Simulation summary

Formula  Space group  System  Functional  Remark  Result  experiment
SrHfO3  Imma  -  PET-OMat-S (machine-learned potential)  without LO-TO splitting  highest-frequency Γ mode without LO–TO splitting 796 cm⁻¹  -
TiHfSSe3  No. 156  at 1 GPa  r2SCAN+rVV10  without LO-TO splitting  highest-frequency Γ mode without LO–TO splitting 327 cm⁻¹  -
4H-ZnS  -  at 5 GPa  LDA  -  volume 17.5 Å^3/atom  ZnS (4-layer polytype, P63mc) at ambient pressure: volume 19.81 Å³/atom (diffraction)
full-Heusler TiRu2Al  -  -  HSE06  -  volume 13.7 Å^3/atom  -
Nb3Ru  No. 123  -  PBEsol  -  mean density of states in a window of roughly ±0.4 eV centred on E_F 0.723 states/eV per atom; maximum phonon frequency at Γ (simulation cell) 254.2 cm⁻¹  -
CsRbK2Cd4As4  C2/m  +1.2% uniaxial strain along [001]  r2SCAN  -  longest Rb–neighbour distance in the first coordination sphere 3.896 angstrom; mean strain normal to the load axis -0.321 %  -
Ga5AlP6  No. 157  -  r2SCAN  -  volume 20.3 Å^3/atom  -
Cs2AgRhCl6  No. 164  -  r2SCAN  -  static k value 6.5  -
MgPbHgSnTe4  P2/m  -  SG4  -  computed VBM–CBM gap 0.00 eV  -
Sc4In2AlN7  R3m  -  HSE06  -  computed E_g^dir 2.916 eV  -
Ca8Pd3Au  No. 89  -  MACE-MPA-0 (machine-learned potential)  -  ΔE_f -0.55 eV/atom  -
PbB2SnO6  R-3  +3% uniaxial strain along [0001]  PBEsol  without LO-TO splitting  highest-frequency Γ mode without LO–TO splitting 1215 cm⁻¹  -
In2Te  No. 164  -  PBEsol  -  mean density of states in a window of roughly ±0.2 eV centred on E_F 0.345 states/eV per atom; Fermi-surface average of v_F 8.561 10⁵ m/s; polycrystalline shear modulus in the Voigt-Reuss-Hill approximation 16.74 GPa; polycrystalline Young's modulus (Hill) 42.71 GPa; elastic stiffness c11 52.59 GPa; elastic stiffness c12 8.79 GPa  -
ZrHgS2  No. 166  -  AM05  -  ΔE_f -1.11 eV/atom  -
NiNO2F6  No. 65  at 1.5 GPa  optB86b-vdW  -  mean density of states in a window of roughly ±0.2 eV centred on E_F 0.703 states/eV per atom; near-E_F spin polarization -79.90 %; max. atomic spin moment m_s 0.352 μ_B  -
AgAu  No. 129  on the lattice of AgIn  HSE06  doubtful  Fermi-surface average of v_F 11.53 10⁵ m/s  -